Calculated properties

formula  space group  lab value  method  result
ClPaS2  Cmcm, orthorhombic  -  r²SCAN+rVV10  theoretical direct gap E_g^dir 0.64 eV; theoretical E_g (with SOC) 0.32 eV
Bi2S2Te  R-3m, rhombohedral  -  HSE06 hybrid DFT  theoretical direct gap E_g^dir 1.80 eV; theoretical E_g (with SOC) 0.50 eV; theoretical min. direct gap (incl. SOC) 0.50 eV
BaCoIrO6  P312, trigonal  -  HSE06 hybrid DFT  theoretical direct gap E_g^dir 1.28 eV
C7H11N3O  P2_1/m, monoclinic  -  r²SCAN+rVV10  theoretical direct gap E_g^dir 4.40 eV
Al6B3FFe3NaO30Si6  R3m, rhombohedral  -  HSE06 hybrid DFT  theoretical direct gap E_g^dir 3.96 eV
CdCl6In2Pb  P4mm, tetragonal  -  HSE06 hybrid DFT  theoretical direct gap E_g^dir 4.04 eV; theoretical E_g (with SOC) 3.14 eV; theoretical min. direct gap (incl. SOC) 3.49 eV
Br3LiNaTl  P2_1/m, monoclinic  -  HSE06 hybrid DFT  theoretical direct gap E_g^dir 4.47 eV; theoretical E_g (with SOC) 4.19 eV; theoretical min. direct gap (incl. SOC) 4.19 eV
As2Cs2Ni  Cmcm, orthorhombic  -  HSE06 hybrid DFT  theoretical direct gap E_g^dir 1.76 eV; theoretical E_g (with SOC) 1.54 eV
CuLuS2  P3m1, trigonal  -  HSE06 hybrid DFT  theoretical direct gap E_g^dir 3.14 eV; theoretical E_g (with SOC) 2.40 eV
AgMnAuO4  Imma  -  r²SCAN+U  theoretical direct gap E_g^dir 0.56 eV; theoretical E_g (with SOC) 0.50 eV
Ca2Cl5Rb  Immm, orthorhombic  -  HSE06 hybrid DFT  theoretical direct gap E_g^dir 6.24 eV; theoretical E_g (with SOC) 6.23 eV
O5Ta2  C2/m, monoclinic  O5Ta2 (Amm2): band gap = 4.0 eV (powder, diffuse reflectance); O5Ta2 (phase not stated): band gap = 4.0 eV (approximate)  HSE06 hybrid DFT  theoretical direct gap E_g^dir 4.88 eV; theoretical E_g (with SOC) 4.69 eV; theoretical min. direct gap (incl. SOC) 4.85 eV